Computed values

At the DFT (LDA) level, monoclinic Ge11Si5 [#6] shows a volume of 21 Å³/atom.

According to DFT-r2SCAN, monoclinic O6TeW [#4] has a volume of 13 Å³/atom.

According to MACE-MPA-0 (machine-learned potential), ScGa3O6 [R3] has a volume of 10 Å³/atom.

As measured, CsPbCl3 (Pm-3m) has a volume of 35.22 Å³/atom (diffraction). According to PET-MAD-S 1.6+D3(BJ) (machine-learned potential), cubic CsPbCl3 [Pm-3m] has a volume of 36 Å³/atom.

At the DFT-PBEsol level, monoclinic Cr5W2 [#12] shows a volume of 13 Å³/atom.

According to MACE-MPA-0+D3(BJ) (machine-learned potential), monoclinic O4TiZr [#12] has a volume of 13 Å³/atom.

At the DFT-PBE level, Y2ScAl3N6 [C2/m] shows a volume of 11 Å³/atom.

At the DFT-PBE level, rhombohedral CGeSi2 [#160] shows a volume of 16 Å³/atom.